Crystal; Space group; Case; Theory; Volume per atom [Å3/atom]; experiment
anatase hafnium oxide; -; external pressure of 3 GPa; r²SCAN; 13.6; HfO2 (P21/c) at ambient pressure: volume = 11.53 Å³/atom (diffraction)
cubic Rh1 Sn2; Fm-3m; under biaxial strain of -1% in the (001) plane; N12; 20.9; unstrained Rh1 Sn2 (I4/mcm): volume = 19.37 Å³/atom (diffraction)
orthorhombic As1 Ga2 In1 P2; Imm2; -; PET-OMAD-S (machine-learned potential); 22.6; -
trigonal Ge2 Si1; P-3m1; under biaxial strain of -0.75% in the (0001) plane; PBEsol; 21.5; -
W2GeC; P63/mmc; -; optB88-vdW; 13.6; -
hexagonal Al1 B2 N3; P63mc; -; r²SCAN; 7.4; -
tetragonal ordered Sn0.25Si0.75; P-4m2; external pressure of 2 GPa; WC; 22.7; -
tetragonal mercury tungstate; I41/a; -; vdW-DF-cx; 12.9; HgWO4 (C2/c): volume = 13.47 Å³/atom (295 K, diffraction)
monoclinic Au1 Br3 F1 K1 Rb1; Pm; -; optB88-vdW; 29.5; -
cubic gallium nitride; -; under biaxial strain of -3% in the (110) plane; PBEsol; 10.9; unstrained GaN (P63mc): volume = 11.52 Å³/atom (diffraction)
orthorhombic Ag1 Zn3; Cmmm; -; PET-OMAD-S (machine-learned potential); 14.6; -
tetragonal Ni2 Rh1 Zn3; P4/mmm; -; HISS; 12.2; -
trigonal Cd5 Mg1 Se4 Te2; P3m1; -; HSE06; 30.6; -
orthorhombic B4 Ba2 Co1 Ir2 Rh1; C222; -; BEEF-vdW; 17.3; -
CdP2; Pna21; -; PET-OMAD-S (machine-learned potential); 22.8; volume = 23.07 Å³/atom (diffraction)
scrutinyite-type tin dioxide; -; -; rigid-ion Morse (force field); 11.8; SnO2 (P42/mnm): volume = 11.92 Å³/atom (diffraction)